DFT results

Q: What does r²SCAN shifted to the HSE06 gap give for CsLaTiO4 in P21/m?
A: The n<sub>b</sub>(589 nm) is 1.79, the RI at 589 nm (close to the ab-plane normal) is 1.81 and the refractive index for 589 nm light polarised at an angle of 5° to the a-axis is 1.90.

Q: What does r²SCAN+rVV10 shifted to the HSE06 gap give for LaCuTe2 in P21/c?
A: The n<sub>b</sub>(589 nm) is 4.00, the refractive index along a* (λ = 589 nm) is 3.91 and the RI at 589 nm (along c) is 4.31.

Task: estimate the r²SCAN+rVV10 shifted to the HSE06 gap result for HgNF in P2<sub>1</sub>/c, monoclinic.
Answer: RI at 589 nm (almost normal to the bc plane) 1.74, index of refraction at 589 nm for light polarized 7° from the c-axis 2.09 and n<sub>b</sub>(589 nm) 2.14

Q: What does r²SCAN+U shifted to the HSE06 gap give for NiSO4 in Pnma?
A: The index of refraction along a at a wavelength of 589 nm is 1.73, the n<sub>b</sub>(589 nm) is 1.76 and the RI at 589 nm (along c) is 1.73.
When NiSO4 (Cmcm) is measured, the refractive index is 1.695 (powder, at 589 nm, least principal value, grain immersion in white light).